formula, space group, system, theory, remark, result, measured
rhombohedral MoS₂, -, 2 GPa, PBE+D3(BJ), -, lowest optical phonon at the zone centre (negative if imaginary) 291.3 cm⁻¹; mean electronic relative permittivity 13.78, "MoS2 (P63/mmc) at ambient pressure: electronic permittivity = 15.2 (single crystal, in the basal plane, oscillator fit to polarized infrared reflectance)"
LiNa₂F₃, No. 164, +2% (0001) biaxial strain, PBEsol+D3(BJ), -, lowest optical phonon at the zone centre (negative if imaginary) 153.5 cm⁻¹, -
antiperovskite InLa₃N, No. 221, 1 GPa, PET-MAD-S 1.6 (machine-learned potential), -, lowest optical phonon at the zone centre (negative if imaginary) 50.31 cm⁻¹, -
SrCaZr2O6, P4/mmm, -, PBEsol, -, lowest optical phonon at the zone centre (negative if imaginary) -155.2 cm⁻¹, -
ZrSnSe4, -, "sheet, -2.4% biaxial strain in its plane", PET-OMat-S (machine-learned potential), -, lowest optical phonon at the zone centre (negative if imaginary) 15.71 cm⁻¹, -
CrSi₂, No. 181, -, SevenNet-0 (machine-learned potential), -, lowest optical phonon at the zone centre (negative if imaginary) 119.0 cm⁻¹, -
Ge5Si3, P3m1, -, GFN1-xTB (tight binding), -, lowest optical phonon at the zone centre (negative if imaginary) 47.37 cm⁻¹, -
hcp Ag, No. 194, -0.5% uniaxial deformation along [0001], PBE, -, lowest optical phonon at the zone centre (negative if imaginary) 67.55 cm⁻¹, -
PbCoNb, No. 216, +3% (110) biaxial strain, PBE, -, lowest optical phonon at the zone centre (negative if imaginary) 148.7 cm⁻¹, -
TiHfN₂, No. 123, +1.6% axial strain along [110] at fixed cross-section, PET-OMat-S (machine-learned potential), -, lowest optical phonon at the zone centre (negative if imaginary) 188.9 cm⁻¹, -
ZnHg₆S₇, No. 119, -, Stillinger-Weber (force field), -, lowest optical phonon at the zone centre (negative if imaginary) 25.78 cm⁻¹, -
In₃P₂Sb, No. 44, -, PBE, -, lowest optical phonon at the zone centre (negative if imaginary) 48.51 cm⁻¹, -
ZnMgO₂, No. 156, "(0001) plane strained biaxially by +3.6%, remaining dimensions unchanged", PBE, -, lowest optical phonon at the zone centre (negative if imaginary) 135.1 cm⁻¹; mean electronic relative permittivity 3.928; long-wavelength refractive index (mean over directions) 1.982, -
GeI₂, -, freestanding sheet, revPBE, -, lowest optical phonon at the zone centre (negative if imaginary) 50.32 cm⁻¹, -
Zn₂Hg₂S₃Te, No. 156, -, PET-OMat-S (machine-learned potential), -, lowest optical phonon at the zone centre (negative if imaginary) 13.56 cm⁻¹, -
Ni₂CoTeO₆, No. 146, -, PET-OMat-S (machine-learned potential), -, lowest optical phonon at the zone centre (negative if imaginary) 148.9 cm⁻¹, -
Hg3Zn2S3Se2, R3m, -, SevenNet-l3i5 (machine-learned potential), -, lowest optical phonon at the zone centre (negative if imaginary) 21.16 cm⁻¹, -
Pb₆SSe₃Te₂, No. 6, -, PET-OMAD-S (machine-learned potential), -, lowest optical phonon at the zone centre (negative if imaginary) 25.15 cm⁻¹, -
Th₂PO₂I, No. 99, -, PBEsol, -, lowest optical phonon at the zone centre (negative if imaginary) 65.23 cm⁻¹, -
ZnSiAs₂, No. 122, same cell size and shape as CdSiAs₂, LDA, -, lowest optical phonon at the zone centre (negative if imaginary) 80.60 cm⁻¹, -
NbTiSr₂O₆, No. 123, -, r2SCAN, -, lowest optical phonon at the zone centre (negative if imaginary) -68.93 cm⁻¹, -
KIn2CAs, P4mm, -, PBE, -, lowest optical phonon at the zone centre (negative if imaginary) 56.81 cm⁻¹, -
MgHgS₂, No. 123, -, PET-OMAD-S (machine-learned potential), -, lowest optical phonon at the zone centre (negative if imaginary) 66.32 cm⁻¹, -
Ni₃IrGe₂Si₂, No. 6, -, MACE-MPA-0 (machine-learned potential), -, lowest optical phonon at the zone centre (negative if imaginary) 98.89 cm⁻¹, -
Pt₂Th, No. 227, -, PBEsol, -, lowest optical phonon at the zone centre (negative if imaginary) 29.48 cm⁻¹, -
alpha-Zr, P63/mmc, +2% biaxial strain in the (10-10) plane, PBE, -, lowest optical phonon at the zone centre (negative if imaginary) 72.14 cm⁻¹, -
Hf₂LaKO₆, No. 38, -, SevenNet-l3i5 (machine-learned potential), -, lowest optical phonon at the zone centre (negative if imaginary) -27.79 cm⁻¹, -
ReCr₃Si₄, No. 146, -, MACE-MPA-0 (machine-learned potential), -, lowest optical phonon at the zone centre (negative if imaginary) 135.6 cm⁻¹, -
Ni₂AsSb, No. 187, 8 GPa, MACE-MPA-0 (machine-learned potential), -, lowest optical phonon at the zone centre (negative if imaginary) 141.2 cm⁻¹, -
SnAl₂ZnO₆, No. 164, +1% (0001) biaxial strain, SevenNet-l3i5+D3(BJ) (machine-learned potential), -, lowest optical phonon at the zone centre (negative if imaginary) 65.59 cm⁻¹, -
PtS₂, No. 164, +3% uniaxial deformation along [1-100], PBE+D3(BJ), "doubtful: differences from other cells or methods may come from unequal k-meshes, smearings or other settings", lowest optical phonon at the zone centre (negative if imaginary) 280.6 cm⁻¹, -
Co3PdSi4, R3, -, GFN1-xTB (tight binding), -, lowest optical phonon at the zone centre (negative if imaginary) 121.3 cm⁻¹, -